calcite-type sodium nitrate, +1.5% (0001) biaxial strain by PBEsol → volume 13 Å³/atom; vs observed: unstrained NaNO3 (R-3c): volume 12.28 Å³/atom (diffraction)
titanium orthosilicate (F-43m, cubic), under +2.4% shear between [110] and [001] by HSE06 (remark: doubtful: it includes the strain energy of another functional's geometry) → energy relative to the unstrained cell 1.489 meV/atom
SbVSe4, sheet, +0.8% uniaxial strain in its plane, at right angles to a shortest lattice vector by PBEsol → density of states within about 0.2 eV of the Fermi level 0.497 states/eV per atom, largest spin moment on one atom 0.380 μB, energy relative to the unstrained cell 0.197 meV/atom, uniaxial stress, positive in tension 0.318 N/m
HgZnBiBr (P3m1) by PBE → energy of formation -0.2 eV/atom
SnHfO4 (P4/nbm, tetragonal) by GLLB-SC (remark: doubtful) → hole mass (harmonic mean over directions) 1.472 m_e
AgY2O4 (I4/mmm, tetragonal) by PET-OMAD-S (machine-learned potential) → volume 13 Å³/atom
rock-salt lanthanum nitride, uniaxially strained by -2.4% along [001] by r2SCAN+rVV10 → energy relative to the unstrained cell 6.735 meV/atom, uniaxial stress, positive in tension -4.754 GPa
Li2Ga (P-62m) by r2SCAN (remark: doubtful) → mean distance to the nearest neighbour 2.668 Å, lattice constant a 7.826 Å, mean distance from the Li site to its first shell of neighbours 2.845 Å